Calculated properties

[PBE+D3(BJ)] AgAu3O8 [Amm2, #38], constrained to the AgCu3O8 lattice: near-Fermi-level density of states (DOS, window half-width ≈ 0.4 eV) = 0.488 states/eV per atom
[DFT (PBEsol)] YSc6N7 [R-3m, #166], -1.5% isotropic strain within the (0001) plane: near-Fermi-level density of states (DOS, window half-width ≈ 0.4 eV) = 0.046 states/eV per atom, E(ε) − E(0) = 8.107 meV atom⁻¹, mean in-plane normal stress in the tension-positive convention = -7.379 GPa
[PW91] Pt2NiAg2Cu7 [Pmm2, #25]: near-Fermi-level density of states (DOS, window half-width ≈ 0.4 eV) = 0.454 states/eV per atom
[DFT (PBEsol)] ferberite (FeWO4) [P2/c, #13], ferromagnetic order: near-Fermi-level density of states (DOS, window half-width ≈ 0.4 eV) = 0.481 states/eV per atom, spin polarization near the Fermi level = -99.83 %, largest on-site spin moment = 3.406 μ_B [expt.: FeWO4 (P2/c): ordered moment = 4.75 μB (for Fe, 30 K, neutron powder diffraction)]
[r2SCAN meta-GGA] beta-Ag2Te, +1.6% isotropic strain within the (010) plane (remark: doubtful): near-Fermi-level density of states (DOS, window half-width ≈ 0.4 eV) = 0.043 states/eV per atom
[DFT (PBEsol)] MgMn6Sn6 [P6/mmm, #191], ferromagnetic order: near-Fermi-level density of states (DOS, window half-width ≈ 0.4 eV) = 0.607 states/eV per atom, spin polarization near the Fermi level = -29.08 %, largest on-site spin moment = 2.314 μ_B [expt.: MgMn6Sn6 (P6/mmm): ordered moment = 2.29 μB (single crystal, for Mn, 5 K, single-crystal neutron diffraction)]
[rev-vdW-DF2] TaMo3S8 [Imm2, #44], (010) plane strained biaxially by -2.25%, remaining dimensions unchanged: near-Fermi-level density of states (DOS, window half-width ≈ 0.4 eV) = 0.290 states/eV per atom, E(ε) − E(0) = 16.77 meV atom⁻¹, mean in-plane normal stress in the tension-positive convention = -6.612 GPa
[DFT-LDA] W3Hf5Si6Ge2 [Pmm2, #25]: near-Fermi-level density of states (DOS, window half-width ≈ 0.4 eV) = 0.461 states/eV per atom
[DFT (PBEsol)] RuCo3PtSi10 [Cm, #8], at 12 GPa: near-Fermi-level density of states (DOS, window half-width ≈ 0.4 eV) = 0.234 states/eV per atom
[DFT (PBEsol)] Hf3ZrMoWN6 [R3], +2.4% biaxial strain in the (0001) plane: near-Fermi-level density of states (DOS, window half-width ≈ 0.4 eV) = 0.441 states/eV per atom, E(ε) − E(0) = 20.38 meV atom⁻¹, mean in-plane normal stress in the tension-positive convention = 11.50 GPa
[PBE+D3(BJ)] V2WMoS8 [P-6m2]: near-Fermi-level density of states (DOS, window half-width ≈ 0.4 eV) = 0.296 states/eV per atom, spin polarization near the Fermi level = -19.33 %, largest on-site spin moment = 0.608 μ_B
[DFT (PBEsol)] PbSi2Ge3 [Cm, #8], (100) plane strained biaxially by +2.25%, remaining dimensions unchanged: near-Fermi-level density of states (DOS, window half-width ≈ 0.4 eV) = 0.136 states/eV per atom, E(ε) − E(0) = 10.35 meV atom⁻¹, mean in-plane normal stress in the tension-positive convention = 2.883 GPa
[WC] Hf8Mo4CN3 [P-3m1, #164]: near-Fermi-level density of states (DOS, window half-width ≈ 0.4 eV) = 0.867 states/eV per atom
[r2SCAN+D3(BJ)] Ta3Hf4VSi8 [Pmm2, #25]: near-Fermi-level density of states (DOS, window half-width ≈ 0.4 eV) = 0.450 states/eV per atom
[GFN1-xTB (tight binding)] Mo3ReS8 [Pmm2], +0.5% uniaxial strain along [001] (remark: doubtful: it relaxed to a cell whose proportions differ from the given one's by over 8%): near-Fermi-level density of states (DOS, window half-width ≈ 0.4 eV) = 0.231 states/eV per atom, E(ε) − E(0) = 0.106 meV atom⁻¹, uniaxial stress σ (positive in tension) = 0.518 GPa
[DFT (PBE)] RuPdSi4 [R-3m, #166], -0.5% isotropic strain within the (0001) plane: near-Fermi-level density of states (DOS, window half-width ≈ 0.4 eV) = 0.343 states/eV per atom, E(ε) − E(0) = 0.480 meV atom⁻¹, mean in-plane normal stress in the tension-positive convention = -0.909 GPa
[DFT-LDA] Ti2NbN3 [C2/m, #12]: near-Fermi-level density of states (DOS, window half-width ≈ 0.4 eV) = 0.419 states/eV per atom, polycrystalline shear modulus in the Voigt-Reuss-Hill approximation = 194.3 GPa, VRH-averaged elastic modulus E = 486.8 GPa
[DFT (PBEsol)] ordered Mo0.2W0.8Ge0.6Si1.4 [Cm, #8]: near-Fermi-level density of states (DOS, window half-width ≈ 0.4 eV) = 0.164 states/eV per atom
[DFT (PBEsol)] V2CN [P-3m1, #164], AFM, alternating (10-10) planes: near-Fermi-level density of states (DOS, window half-width ≈ 0.4 eV) = 0.736 states/eV per atom, largest on-site spin moment = 0.000 μ_B, energy relative to the solution obtained from ferromagnetic initial spins = 1.87 meV per V atom
[r2SCAN meta-GGA] WTiO4 [Pnc2, #30]: near-Fermi-level density of states (DOS, window half-width ≈ 0.4 eV) = 0.636 states/eV per atom
[r2SCAN meta-GGA] ordered Hf0.25Ti0.75Si [P2_1/m, #11], ordered P21/m structure with 30% unlike-atom pairs: near-Fermi-level density of states (DOS, window half-width ≈ 0.4 eV) = 0.354 states/eV per atom, relative energy vs. Pm ordering = 3.057 meV atom⁻¹
[DFT-LDA] SbB7P8 [P-6m2, #187]: near-Fermi-level density of states (DOS, window half-width ≈ 0.4 eV) = 0.202 states/eV per atom
[WC] Sb [I4_1/amd, #141]: near-Fermi-level density of states (DOS, window half-width ≈ 0.4 eV) = 0.528 states/eV per atom
[DFT (PBE)] Ru5GeSi2 [P2/m], -2% biaxial strain in the (100) plane (remark: doubtful: the average over energy may be far from the value at the Fermi level itself, and can even change the other way): near-Fermi-level density of states (DOS, window half-width ≈ 0.4 eV) = 0.745 states/eV per atom